Computed values

| formula | symmetry | system | method | remark | result | lab value |
|---|---|---|---|---|---|---|
| tetragonal ordered CdS₀.₄Se₀.₂Te₀.₄ | I4̄m2 | - | PBE+D3(BJ) | doubtful: it includes the strain energy of another functional's geometry | E_form -0.49 eV atom⁻¹ | - |
| rhombohedral ordered MnPS₁.₅Se₁.₅ | R3 | (0001) plane strained biaxially by +0.5% | r2SCAN+rVV10 | - | largest on-site spin moment 4.383 μB; E_strained − E_unstrained 0.436 meV per atom; avg. in-plane stress (+ = tension) 0.644 GPa | unstrained MnPS1.5Se1.5 (alloy, layered rhombohedral, MnPSe3 type, R-3): ordered moment 4.37 μB (for Mn, 15 K, neutron magnetic PDF) |
| Sn2SSe3 | P-3m1 | +1% biaxial strain in the (0001) plane | HSE06@PBE | - | calculated E_g^dir 1.647 eV | - |
| monoclinic Nb₄MnC₂S₄ | P2/m | +2% [100] uniaxial strain | DFT (PBEsol) | - | cell length a 5.759 Å; b-axis length 3.247 Å; cell length c 8.465 Å; density 6.234 g/cc; nearest-neighbor distance averaged over all atoms 2.246 Å; shortest C–neighbor distance in the first coordination shell 2.186 Å | - |
| Ru3Ir | Pmm2 | +3% biaxial strain in the (001) plane | DFT (PBE) | - | cell length a 2.810 Å; b-axis length 4.446 Å; cell length c 4.650 Å; density 14.16 g/cc; nearest-neighbor distance averaged over all atoms 2.711 Å; shortest Ir–neighbor distance in the first coordination shell 2.715 Å | - |
| tetragonal Sr₂PbSnO₆ | P4/mmm | - | revPBE+D3(BJ) | doubtful | mean density of states in a window of roughly ±0.2 eV centred on E_F 0.041 states/eV per atom | - |
| Sc2SbFeO6 | Cm | - | DFT (LDA) | - | magnetization M 0.50 Bohr magnetons per atom | - |
| wurtzite AlAs | P6₃mc | - | RPBE | - | lowest optical phonon frequency at Γ (imaginary shown as negative) 72.92 1/cm; mean electronic dielectric constant ε_∞ 9.326 | AlAs (F-43m): electronic permittivity 8.16 (300 K) |
| BiYO2Te | I4mm | +2.4% uniaxial strain along [100], other dimensions held | HSE06@PBE | - | calculated band-gap energy 1.28 eV | - |
| rhombohedral PbSi₉ | R3m | - | DFT (PBE) | - | E_form 0.16 eV atom⁻¹ | - |
| orthorhombic AgRu | Pmma | - | DFT (PBEsol) | - | density 11.49 g/cc; nearest-neighbor distance averaged over all atoms 2.562 Å | - |
| trigonal MoNb₂N₃ | P3̄m1 | - | PET-OMAD-S (machine-learned potential) | - | V/N 10.3 A^3/atom | - |
| monoclinic ordered W₀.₅Mo₀.₅O₃ | P2₁ | +3% [100] uniaxial strain | HSE06@PBE | - | calculated E_g^dir 2.808 eV | - |
| trigonal CSi₇ | P3m1 | at p = 3 GPa | DFT (PBEsol) | - | V/N 16.9 A^3/atom | - |
| trigonal Ge₂Si | P3m1 | -1% [112̄0] uniaxial strain | GFN1-xTB (tight binding) | - | E_strained − E_unstrained 0.802 meV per atom; applied uniaxial stress (σ > 0 for tension) -1.078 GPa | - |
| thortveitite-type Cd₂V₂O₇ | - | (001) plane strained biaxially by -3.6%, remaining dimensions unchanged | DFT (PBEsol) | - | reciprocal of the direction-averaged inverse hole effective mass 1.666 m_e; E_strained − E_unstrained 24.60 meV per atom; avg. in-plane stress (+ = tension) -7.913 GPa | - |
| cubic ZrPtSi | F4̄3m | - | MACE-MPA-0 (machine-learned potential) | - | E_form -1.02 eV atom⁻¹ | - |
| Ga3AlP4 | P-4m2 | - | GW (G₀W₀@PBEsol) | - | calculated band-gap energy 2.10 eV | - |
| Ga2Al3As5 | R3m | -1.5% biaxial strain in the (10-10) plane | PET-OMat-S (machine-learned potential) | - | V/N 23.1 A^3/atom | - |
| rhombohedral GaAlO₃ | R3̄ | R3̄-type order, 38% pairs of dissimilar atoms | DFT (PBEsol) | - | total energy with respect to the R32 configuration with 75% unlike-atom pairs -3.076 meV per atom | - |
| TaMo3Te8 | - | sheet | DFT (PBEsol) | - | workfunction 4.97 eV | - |
| monoclinic ordered Ge₀.₅Si₀.₅O₂ | P2₁/c | under uniaxial strain of +1% in the [010] direction, other dimensions fixed | DFT (PBEsol) | - | reciprocal of the direction-averaged inverse hole effective mass 1.290 m_e; E_strained − E_unstrained 0.886 meV per atom; applied uniaxial stress (σ > 0 for tension) 3.479 GPa | - |
| hexagonal ordered W₀.₇₅Mo₀.₂₅S₂ | P6̄m2 | (0001) plane strained biaxially by -4.5%, remaining dimensions unchanged | DFT (PBE) | - | calculated E_g^dir 1.852 eV | W0.75Mo0.25S2 (alloy, P63/mmc): optical gap 1.9 eV (1 layer, reflectance contrast at room temperature) |
| monoclinic SnCdO₂ | Cm | - | r2SCAN+rVV10 | doubtful: it includes the strain energy of another functional's geometry | E_form -1.18 eV atom⁻¹ | - |